Computed values

* AcCdIn2 in Pnma: r²SCAN volume 29.5 Å³/atom
* In4MgPt in I4/mcm: r2SCAN+rVV10 volume 21.8 Å³/atom
* CdZn3O4 in P3m1: r²SCAN volume 12.8 Å³/atom
* Rh3Sn2Si in P1: r²SCAN volume 16.0 Å³/atom
* wolframite-type manganese molybdate in P2/c: r2SCAN+rVV10 volume 11.0 Å³/atom; vs lab value: MnMoO4 (C2/m): volume = 14.23 Å³/atom (diffraction)
* ErFeIr in Imma: r²SCAN volume 16.9 Å³/atom
* Br6In2Sn in P-1: r2SCAN+rVV10 volume 35.9 Å³/atom
* BiZrO4 in P-1: r2SCAN+D4 volume 13.1 Å³/atom
* AlCdSbTe in R3m: r2SCAN+rVV10 volume 31.6 Å³/atom
* CaCu5-type Cu5Sr: r²SCAN volume 15.6 Å³/atom; vs lab value: volume = 16.21 Å³/atom (diffraction)
* Na6Sr18InRu5O36 in P-3: r²SCAN volume 14.2 Å³/atom
* O16P3Sb4Se in Cm: vdW-DF-cx volume 14.0 Å³/atom
* NaO4Ti2 in Pnma: r²SCAN volume 10.4 Å³/atom; vs lab value: volume = 10.51 Å³/atom (diffraction)
* wurtzite InP in P63mc: HSE06+D3 volume 24.8 Å³/atom; vs lab value: InP (F-43m): volume = 25.03 Å³/atom (diffraction)
* RhSiTe in Pbca: r²SCAN volume 19.1 Å³/atom
* CaPt3 in Pm-3m: r²SCAN volume 16.8 Å³/atom
* InPdZn in Cmcm: r²SCAN volume 17.2 Å³/atom
* Ba4Ir3O10 in P21/c: r²SCAN volume 15.0 Å³/atom; vs lab value: volume = 15.01 Å³/atom (diffraction)
* N6YZr4 in C2/m: r2SCAN+rVV10 volume 13.3 Å³/atom
* Cd2MgTe4Zn in I-4: r2SCAN+rVV10 volume 32.5 Å³/atom
* IrO12Pb6 in R-3: GGA-PBEsol volume 14.1 Å³/atom
* Bi16Sc15MoO48 in R3: r²SCAN volume 13.8 Å³/atom
* SrGeSe2 in Pmc21: r2SCAN+rVV10 volume 25.9 Å³/atom
* NbRu2Ti in Fm-3m: r2SCAN+rVV10 volume 15.0 Å³/atom
* Cu2Pd3Sr in P6/mmm: r2SCAN+rVV10 volume 17.2 Å³/atom
* rutile iron(II) fluoride in P42/mnm: r²SCAN volume 12.0 Å³/atom; vs lab value: volume = 12.16 Å³/atom (diffraction)
* Ir2LuSi in I41/amd: r²SCAN volume 17.4 Å³/atom
* CoNi2 in Immm: r²SCAN volume 10.6 Å³/atom
* Ga8Ge16HSi8Ti16 in Pmm2, non-spin-polarized: r²SCAN volume 15.2 Å³/atom
* 1T-chromium ditelluride in P-3m1: r2SCAN+rVV10 volume 26.0 Å³/atom
* Ag2MgTe2 in P-3m1: r2SCAN+rVV10 volume 24.8 Å³/atom
* α-BiLi: r²SCAN volume 23.9 Å³/atom